Simulation summary

PET-OMat-S (machine-learned potential) gives Ba3Pd2P4 in C2/m a bulk modulus K of 63 GPa.

HSE06 predicts that Ag₄Ge₂S₄TeSe in Cm, #8 (-1% biaxial strain in the (001) plane) has a computed minimum direct energy gap of 1.461 eV.

HSE06 gives RbSc₅Te₈ in C2/m, #12 (-1% uniaxial strain along [100]) a computed minimum direct energy gap of 1.276 eV.

MS2 gives BiTeSe₃ in P2₁/m, #11 (at 6 GPa) an electronic density of states near the Fermi level (within about 0.2 eV) of 0.192 states/eV per atom.

r²SCAN predicts that Ti₂S in P6₃/mmc, #194 (on the lattice of Ti2Se) has a C33 of 222.3 GPa, a C44 of 74.47 GPa, a ν_VRH of 0.218, a polycrystalline P-wave velocity of 6.580 km s⁻¹, a polycrystalline transverse sound velocity of 3.951 km s⁻¹ and a Debye characteristic temperature from elastic data of 500.8 K.

PBEsol gives FrKMnF5 in Pmmm (+3.6% shear strain between [001] and [100]) a net magnetization of 0.0 μB per atom.

r2SCAN+rVV10 gives SiBi4Te7 in P-3m1 (-0.75% biaxial strain in the (0001) plane) an average volume per atom of 33 Å3/atom.

LDA gives CuGa₂Te₄ in Aem2, #39 an electronic density of states near the Fermi level (within about 0.4 eV) of 0.457 states/eV per atom.

GLLB-SC gives As₂SO₂ in C2, #5 a direction-averaged hole mass m_h (harmonic mean) of 1.200 mₑ.

HISS gives BiOF (bismuthyl fluoride) in R-3m, #166 a computed energy band gap of 5.0 eV. Measurements on BiOF (P4/nmm) find a band gap of 3.6 eV (direct).

r²SCAN gives Ba2LaTaO6 in C2/m (-1% uniaxial strain along [100]) a longest La bond length in the first coordination shell of 2.387 angstrom and an average Poisson strain of 0.292 %.

rev-vdW-DF2 predicts that LaH2I in R-3m has an enthalpy of formation of -1.1 eV per atom.

PBEsol predicts that TiNb₂Pt₄Al in R-3m, #166 has an average volume per atom of 16 Å3/atom.

LDA predicts that SbF3 in P63/mmc has a computed energy band gap of 4.2 eV. As measured, SbF3 (Ama2) has an optical gap of 4.3 eV (UV-vis-NIR absorption edge).

HSE06 gives MnPdP in Pmmn, #59 (spins up-up-down-down) an electronic density of states near the Fermi level (within about 0.4 eV) of 0.252 states/eV per atom and a maximum local spin moment of 2.977 μ_B.

PBEsol predicts that baddeleyite (zirconium(IV) oxide) (-4.5% uniaxial strain along [001], other dimensions held) has an elastic strain energy of 16.21 meV per atom and a uniaxial stress (tension positive) of -9.350 GPa.